Calculated properties

β-Cu3Ti by r²SCAN → N(E) within ~0.2 eV of E_F 0.617 states/eV per atom
HfRh6Ti (P4/mmm), -1.2% biaxial strain in the (001) plane by GGA-PBEsol → N(E) within ~0.2 eV of E_F 0.916 states/eV per atom, strain energy 5.074 meV per atom, ⟨σ_∥⟩ (tension positive) -4.640 GPa
CoMnRhSi (F-43m), -3% biaxial strain in the (001) plane, other dimensions held by TM → N(E) within ~0.2 eV of E_F 0.242 states/eV per atom, average Fermi velocity 6.391 10⁵ m/s, spin polarization P close to the Fermi level 99.79 %, largest atomic spin magnetic moment 3.252 μB
AlTi5Zn2 (I4/mmm) by r²SCAN → N(E) within ~0.2 eV of E_F 0.986 states/eV per atom, polycrystalline shear modulus in the Voigt-Reuss-Hill approximation 59.35 GPa, isotropic Young's modulus in the Voigt–Reuss–Hill (VRH) scheme 152.5 GPa, elastic stiffness coefficient c11 173.9 GPa, elastic stiffness coefficient c12 79.86 GPa, elastic stiffness coefficient c13 99.27 GPa
Fe2Si (P-3m1), -0.5% biaxial strain in the (0001) plane by LDA → N(E) within ~0.2 eV of E_F 0.646 states/eV per atom, spin polarization P close to the Fermi level 38.39 %, largest atomic spin magnetic moment 2.367 μB, magnetocrystalline anisotropy energy E_MCA (positive favors an easy axis) -0.044 meV per atom, volumetric magnetocrystalline anisotropy K_mc (positive for easy axis, negative for easy plane) -0.698 MJ/m³, orbital moment m_orb of the most strongly magnetic element 0.013 μB
VWFe (P4/nmm) by LAK (remark: doubtful) → N(E) within ~0.2 eV of E_F 0.409 states/eV per atom, spin polarization P close to the Fermi level 3.63 %, largest atomic spin magnetic moment 2.952 μB
Cu3Au-type InPt3, +1.6% uniaxial strain along [110] by GGA-PBEsol → N(E) within ~0.2 eV of E_F 0.747 states/eV per atom, average Fermi velocity 3.956 10⁵ m/s, strain energy 2.529 meV per atom, tension-positive uniaxial stress 3.017 GPa
Al2Co3Cu (P4/mmm), on the lattice of TiCo3Al2 by LDA → N(E) within ~0.2 eV of E_F 0.992 states/eV per atom, spin polarization P close to the Fermi level -54.98 %, largest atomic spin magnetic moment 0.497 μB, magnetocrystalline anisotropy energy E_MCA (positive favors an easy axis) -0.015 meV per atom, volumetric magnetocrystalline anisotropy K_mc (positive for easy axis, negative for easy plane) -0.205 MJ/m³, orbital moment m_orb of the most strongly magnetic element 0.023 μB
AlCu8 (C2/m) by WC (remark: doubtful) → N(E) within ~0.2 eV of E_F 0.306 states/eV per atom
GeSc4Sn3 (Pmm2), -3% uniaxial strain along [001] by rev-vdW-DF2 → N(E) within ~0.2 eV of E_F 0.613 states/eV per atom
LaO4W (Cmmm) by r²SCAN → N(E) within ~0.2 eV of E_F 0.395 states/eV per atom, polycrystalline shear modulus in the Voigt-Reuss-Hill approximation 52.18 GPa, isotropic Young's modulus in the Voigt–Reuss–Hill (VRH) scheme 142.3 GPa, ν_H 0.364, v_L (polycrystal) 5.742 km/s, S-wave velocity of the polycrystalline material 2.657 km/s
TaZn7 (Fm-3m), -1.5% uniaxial strain along [111] by r²SCAN → N(E) within ~0.2 eV of E_F 0.248 states/eV per atom, tension-positive uniaxial stress -2.519 GPa
Nb2Pt3RuSi4 (P-4m2), at 15 GPa by GGA-PBEsol → N(E) within ~0.2 eV of E_F 0.506 states/eV per atom
SiTi (Cmmm), +1.5% uniaxial strain along [001], other dimensions held by WC → N(E) within ~0.2 eV of E_F 0.553 states/eV per atom, average Fermi velocity 4.246 10⁵ m/s
AuCu2Hf3Zn3 (P-62m) by TM → N(E) within ~0.2 eV of E_F 0.629 states/eV per atom
Ti2MnFeIr2Al2 (P-4m2) by rVV10 → N(E) within ~0.2 eV of E_F 0.581 states/eV per atom, spin polarization P close to the Fermi level -79.58 %, polycrystalline shear modulus in the Voigt-Reuss-Hill approximation 104.8 GPa, isotropic Young's modulus in the Voigt–Reuss–Hill (VRH) scheme 268.7 GPa, elastic stiffness coefficient c11 355.8 GPa, elastic stiffness coefficient c12 115.8 GPa
Al2AuLaPt (P4/nmm) by r²SCAN → N(E) within ~0.2 eV of E_F 0.568 states/eV per atom
Cu3Au-type Ni3Pt, +2% biaxial strain in the (111) plane by GGA-PBEsol → N(E) within ~0.2 eV of E_F 1.657 states/eV per atom, average Fermi velocity 2.447 10⁵ m/s, spin polarization P close to the Fermi level -64.17 %, largest atomic spin magnetic moment 0.700 μB, magnetocrystalline anisotropy energy E_MCA (positive favors an easy axis) 0.140 meV per atom, volumetric magnetocrystalline anisotropy K_mc (positive for easy axis, negative for easy plane) 1.874 MJ/m³
InLu5Ru4 (P4/mmm) by r²SCAN → N(E) within ~0.2 eV of E_F 0.576 states/eV per atom, polycrystalline shear modulus in the Voigt-Reuss-Hill approximation 51.63 GPa, isotropic Young's modulus in the Voigt–Reuss–Hill (VRH) scheme 133.4 GPa, elastic stiffness coefficient c11 208.9 GPa, elastic stiffness coefficient c12 69.11 GPa, elastic stiffness coefficient c13 73.14 GPa
BaRh2Sn (Pmmn) by OFR2 → N(E) within ~0.2 eV of E_F 0.746 states/eV per atom
MgCu4Sn-type MgNi4Y, -2% uniaxial strain along [110] by r²SCAN → N(E) within ~0.2 eV of E_F 0.752 states/eV per atom, strain energy 3.009 meV per atom, tension-positive uniaxial stress -3.469 GPa
MnPd2 (Cmcm), on the lattice of MnFe2 by r²SCAN → N(E) within ~0.2 eV of E_F 1.017 states/eV per atom, spin polarization P close to the Fermi level 44.76 %, largest atomic spin magnetic moment 3.205 μB [lab value: unstrained MnPd2 (orthorhombic, Pnma): ordered moment 4 μB (powder, for Mn, sample with 32 at% Mn, neutron diffraction)]
Hf2Se6Ti (R-3) by LDA → N(E) within ~0.2 eV of E_F 0.112 states/eV per atom
SSb4Se5 (C2/m), -3.6% biaxial strain in the (001) plane by r²SCAN → N(E) within ~0.2 eV of E_F 0.200 states/eV per atom, strain energy 11.29 meV per atom, ⟨σ_∥⟩ (tension positive) -1.880 GPa
FeNiTaTi (F-43m) by r²SCAN (remark: doubtful) → N(E) within ~0.2 eV of E_F 0.875 states/eV per atom, average Fermi velocity 3.221 10⁵ m/s, spin polarization P close to the Fermi level -5.36 %, polycrystalline shear modulus in the Voigt-Reuss-Hill approximation 59.95 GPa, isotropic Young's modulus in the Voigt–Reuss–Hill (VRH) scheme 161.7 GPa, elastic stiffness coefficient c11 236.0 GPa
MgPd2Zr (Fm-3m) by HSE03 → N(E) within ~0.2 eV of E_F 0.521 states/eV per atom, average Fermi velocity 6.344 10⁵ m/s, polycrystalline shear modulus in the Voigt-Reuss-Hill approximation 38.63 GPa, isotropic Young's modulus in the Voigt–Reuss–Hill (VRH) scheme 105.3 GPa, elastic stiffness coefficient c11 165.6 GPa, elastic stiffness coefficient c12 109.2 GPa
Mn3Sn (P63/mmc) by HSE06 → N(E) within ~0.2 eV of E_F 0.408 states/eV per atom, spin polarization P close to the Fermi level -29.14 %, largest atomic spin magnetic moment 3.581 μB [lab value: ordered moment 3 μB (for Mn, by neutron diffraction)]
CuLiMn4Pt2 (C222) by GGA-PBEsol → N(E) within ~0.2 eV of E_F 0.535 states/eV per atom, spin polarization P close to the Fermi level 3.34 %, largest atomic spin magnetic moment 3.318 μB
Co2NiCuAl4 (Amm2) by LDA → N(E) within ~0.2 eV of E_F 0.498 states/eV per atom
Ir5Ni4 (I4/mmm) by r²SCAN → N(E) within ~0.2 eV of E_F 1.009 states/eV per atom, spin polarization P close to the Fermi level 3.24 %, largest atomic spin magnetic moment 0.738 μB
GePt4Si2SnSr2 (P-4m2) by optB88-vdW → N(E) within ~0.2 eV of E_F 0.433 states/eV per atom
CdMgSTe (I-4m2), at 6 GPa by v2-sregTM (remark: doubtful: the average over energy may be far from the value at the Fermi level itself, and can even change the other way) → N(E) within ~0.2 eV of E_F 0.054 states/eV per atom